Calculated properties

Compound & Space group & System & Method & Remark & Maximum zone-center phonon frequency (no LO-TO splitting) [cm⁻¹] & experiment \\
\hline
B1 silver chloride & - & -1.5% strain applied along the [001] axis & r²SCAN & without LO-TO splitting & 135 & unstrained AgCl (Fm-3m): highest zone-centre phonon = 119 cm⁻¹ (25 K, far-infrared reflection) \\
Ga2ZrCaSi2 & Imm2 & - & PET-OMat-S (machine-learned potential) & without LO-TO splitting & 415 & - \\
Ge3C & P3m1 & - & PET-OMAD-S (machine-learned potential) & without LO-TO splitting & 725 & - \\
ordered In0.5Al0.5P0.5Sb0.5 & Pmm2 & lattice fixed to that of GaAlPSb & PET-OMat-S (machine-learned potential) & without LO-TO splitting & 423 & - \\
Si2CO6 & C2 & - & PBEsol & without LO-TO splitting & 1166 & - \\
zinc blende beryllium sulfide & - & -3% axial strain along [001] at fixed cross-section & r²SCAN & without LO-TO splitting & 590 & - \\
rock salt lithium hydride & - & +2% axial strain along [111] at fixed cross-section & PBE & without LO-TO splitting & 570 & unstrained LiH (Fm-3m): highest zone-centre phonon = 590.4 cm⁻¹ (zone-centre TO phonon) \\
Ge3C5 & P-43m & - & PBEsol & without LO-TO splitting & 835 & - \\